## W3MoC4 (P-6m2), (11-20) surface, 7.2 Å film
optPBE-vdW results
remark: doubtful
near-Fermi-level density of states (DOS, window half-width ≈ 0.2 eV): 0.396 states/eV per atom

## uranium oxysulphide (P4/nmm), As_S, 1 in 8
PBEsol results
unit-cell parameter a: 3.744 Å
c lattice constant: 6.650 Å
mean dopant-site bond length (CN = 13): 3.042 Å
change in average atomic volume: 0.625 %

## CsCl-type LaAg
r2SCAN+SOC results
cell volume per atom: 27.8 Å3/atom
measured: volume 26.58 Å³/atom (diffraction)

## NaBiHf2O6 (C2/m)
DD-r2SCANH results
computed largest spacing between adjacent energy levels near the Fermi level: 5.367 eV
computed energy gap between occupied and unoccupied states: 5.367 eV